Simulation summary

According to GGA-PBE, BaCaTi₂O₆ [P4/mmm] (at 12 GPa) has a volume per atom of 12 Å³ per atom.
According to GGA-PBEsol, In₂GaAl₂N₅ [R3m] (+1.2% biaxial strain in the (0001) plane) has an out-of-plane strain ε⊥ for the (0001) orientation of -0.590 %.
According to GFN1-xTB (tight binding), TaW₂MoSe₈ [P3m1] (-2.4% biaxial strain in the (0001) plane) has a computed energy band gap of 0.0 eV.
According to r2SCAN+D3(BJ), MoReS₄ [R3m] has a density of states N(E) averaged over approximately EF ± 0.2 eV of 0.594 states/eV per atom.
At the r2SCAN+D3(BJ)+SOC level, rock-salt MgTe (+1% uniaxial strain along [111]) shows a volume per atom of 26 Å³ per atom. When unstrained MgTe (P63mc) is measured, the volume is 33.00 Å³/atom (diffraction).
At the PET-OMat-S (machine-learned potential) level, MgMnAs₂ [R3m] shows a volume per atom of 24 Å³ per atom.
According to r2SCAN meta-GGA, an isolated sheet of TaSSe (+4% biaxial strain in its plane) (remark: doubtful) has a work function of 5.9 eV.
At the GGA-PBE level, Y₃Sc₂AlN₆ [P3m1] (-3% biaxial strain in the (0001) plane, other dimensions held) shows an average nearest-neighbor distance of 2.258 Å, a distance from yttrium to the closest atom in its first coordination shell of 2.345 Å and a longest center-to-vertex distance in the Y coordination polyhedron of 2.355 Å.
At the GFN1-xTB (tight binding) level, zinc-blende AlP [F-43m] (-1.2% biaxial strain in the (110) plane) (remark: without LO-TO splitting) shows a maximum zone-center phonon frequency (no LO-TO splitting) of 385 cm^-1. In the lab, unstrained AlP (zincblende, F-43m) shows a zone-centre TO phonon of 54.5 meV, or 440 cm⁻¹.
According to GGA-PBE, La₂YLuO₆ [P2₁/c] (+1% biaxial strain in the (001) plane) has a longest center-to-vertex distance in the O coordination polyhedron of 2.555 Å and an out-of-plane strain ε⊥ for the (001) orientation of -1.000 %.
According to GGA-PBE, Al₂SnO₅ [P-1] (-0.8% biaxial strain in the (001) plane) has a volume per atom of 11 Å³ per atom.
At the r2SCAN meta-GGA level, MgZnO2 [Cm] (+4.5% uniaxial strain along [001]) shows a harmonic mean of the directional hole effective masses of 0.976 m₀.